First-principles data

* orthorhombic Cu₂In (space group Cmcm), at p = 8 GPa: PET-MAD-S 1.6 (machine-learned potential) (remark: without LO-TO splitting) top zone-centre optical mode 235 1/cm
* trigonal Ca₂YS₃ (space group P3̄m1), uniaxial strain ε = +1.5% along [0001]: PET-OMat-S (machine-learned potential) (remark: without LO-TO splitting) top zone-centre optical mode 292 1/cm
* ZnAl2O4 spinel (space group Fd-3m), -2.25% uniaxial strain along [110]: DFT (r2SCAN) (remark: without LO-TO splitting) top zone-centre optical mode 791 1/cm; vs measured: unstrained ZnAl2O4 (Fd-3m): highest zone-centre phonon 758 cm⁻¹ (single crystal, Raman)
* monoclinic Cs₅F₄I (space group C2/m): r2SCAN+D4 (remark: without LO-TO splitting) top zone-centre optical mode 207 1/cm
* γ-nitrogen (N): PBEsol+D3(BJ) (remark: without LO-TO splitting) top zone-centre optical mode 2439 1/cm; vs measured: N2 (Pa-3): highest zone-centre phonon 2328 cm⁻¹ (Raman)
* trigonal ordered CdBeSe₀.₅Te₁.₅ (space group P3m1): PET-OMat-S (machine-learned potential) (remark: without LO-TO splitting) top zone-centre optical mode 471 1/cm
* trigonal Cs₂ScLuS₄ (space group P3̄m1): r2SCAN+D3(BJ)-ATM (remark: without LO-TO splitting) top zone-centre optical mode 343 1/cm
* rhombohedral ThOsH₆ (space group R3̄m): DFT (PBEsol) (remark: without LO-TO splitting) top zone-centre optical mode 2046 1/cm
* tetragonal CaCuAl₆ (space group P4/mmm): MACE-MPA-0 (machine-learned potential) (remark: without LO-TO splitting) top zone-centre optical mode 374 1/cm
* rhombohedral KNbO₃ (space group R3m), +4.5% shear deformation between [112̄0] and [11̄00]: DFT (r2SCAN) (remark: without LO-TO splitting) top zone-centre optical mode 598 1/cm; vs measured: unstrained KNbO3 (R3m): highest zone-centre phonon 600 cm⁻¹ (A1(TO) frequency)
* Ti3CuB4 (space group Pmmm): DFT (PBEsol) (remark: without LO-TO splitting) top zone-centre optical mode 879 1/cm
* rhombohedral PbSnSSe (space group R3m), at p = 1.5 GPa: DFT (PBEsol) (remark: without LO-TO splitting) top zone-centre optical mode 191 1/cm
* cubic PbPo (space group F4̄3m): PET-MAD-S 1.6 (machine-learned potential) (remark: without LO-TO splitting) top zone-centre optical mode 89 1/cm
* tetragonal ZnAg₅ (space group P4/mmm): DFT (PBEsol) (remark: without LO-TO splitting) top zone-centre optical mode 181 1/cm
* cubic MnPd₂Ga (space group Fm3̄m): MACE-MPA-0 (machine-learned potential) (remark: without LO-TO splitting) top zone-centre optical mode 187 1/cm
* rhombohedral ZnSc₄As₄S (space group R3m): DFT (r2SCAN) (remark: without LO-TO splitting) top zone-centre optical mode 378 1/cm